Q: What does MACE-MPA-0 (machine-learned potential) give for rock-salt CdS in Fm-3m?
A: The Hill-averaged shear modulus G_H is 30.65 GPa, the VRH-averaged elastic modulus E is 80.40 GPa, the relative energy vs. the wurtzite polymorph is 137.2 meV per atom, the VRH Poisson's ratio is 0.312, the speed of sound (longitudinal, polycrystalline) is 4.414 km/s and the polycrystalline transverse sound velocity is 2.309 km/s.
Measurements on CdS (P63mc) find a Young's modulus of 45 GPa, a Poisson's ratio of 0.364 (isotropic average of measured elastic constants) and a longitudinal speed of sound of 4.5 km/s (300 K). Measurements on CdS (hexagonal, P63mc) find a shear modulus of 15 GPa (293 K, polycrystal average from single-crystal data). Measurements on CdS (wurtzite, P63mc) find a transverse speed of sound of 1.84 km/s.

Task: estimate the r²SCAN+rVV10 result for FeI2 in P-3m1 (+2% uniaxial strain along [11-20]).
Answer: avg. transverse strain ε_T -0.478 %

Task: estimate the SCAN result for NbCo in Pm-3m.
Answer: density of states N(E) averaged over approximately E_F ± 0.2 eV 0.376 states/eV per atom, average Fermi velocity 5.453 10⁵ m/s, spin polarization near E_F 21.20 % and highest spin magnetic moment among all atomic sites 1.635 μ_B

Q: What does GGA-PBEsol give for ordered Sn0.25Ge0.25Si0.5O2 in P1 (+2.4% biaxial strain in the (001) plane, other dimensions held) (remark: doubtful)?
A: The m_h* (harmonic average over directions) is 3.040 m_e.

Q: What does GGA-PBEsol give for Na2HCl in R-3m (-1% biaxial strain in the (10-10) plane)?
A: The theoretical smallest direct gap is 3.969 eV.

Q: What does HSE06@PBE give for MgTe in P6_3/mmc (at 6 GPa)?
A: The theoretical bandgap energy is 1.36 eV.
Measurements on MgTe (phase not stated) at ambient pressure find a band gap of 3.5 eV (approximate value).

Task: estimate the MACE-MPA-0 (machine-learned potential) result for IrCo2NiAl4 in Pmmm.
Answer: V/N 12.3 Å³ per atom

Task: estimate the PET-MAD-S 1.6 (machine-learned potential) result for Na4LiBr5 in I4/mmm.
Answer: softest optical mode frequency at q = 0 (negative if unstable) -85.02 cm^-1

Task: estimate the GGA-PBEsol result for PtCo3SiGe3 in Pm (remark: doubtful).
Answer: density of states N(E) averaged over approximately E_F ± 0.2 eV 0.447 states/eV per atom

Task: estimate the GGA-PBE result for MnP-type FeAs in Pnma (at 10 GPa).
Answer: unit cell dimension a 5.384 Å, unit-cell edge length b 3.189 Å, unit-cell parameter c 5.935 Å, density 8.523 g/cm3, mean nearest-neighbour distance 2.301 Å and shortest center-to-vertex distance in the Fe coordination polyhedron 2.301 Å
Measurements on FeAs (Pnma) at ambient pressure find a density of 7.83 g/cm³ (298 K). Measurements on FeAs (oP8, Pnma) find a = 6.03 Å (on the paper's own axes).

Q: What does GGA-PBEsol give for a nanosheet of WRe2S3Se3 (remark: doubtful)?
A: The valence band maximum below the vacuum level is 4.49 eV.

Task: estimate the r²SCAN result for ordered Hf0.5Zr0.5N in P-3m1 (-0.75% uniaxial strain along [11-20]).
Answer: V/N 11.7 Å³ per atom